First-principles data

Calculations on KNiCoSe3 in C2221 with r2SCAN yield a calculated density of 4.54 g/cm³, a cohesive energy of the solid of 3.53 eV atom⁻¹ and a N(EF) of 0.332 per eV per atom.
Measurements on VMnFeAl (F-43m) find a saturation moment per atom of 0.21 μB (quaternary Heusler with Fe/Mn disorder, 3 K, isothermal magnetization). With r2SCAN, we obtain for VMnFeAl in F-43m, No. 216 a largest atomic magnetic moment of 3.34 μ_B, a saturation magnetic polarisation Js of 0.89 T and an abs((N_↑ − N_↓)/(N_↑ + N_↓)) at EF of 24 %.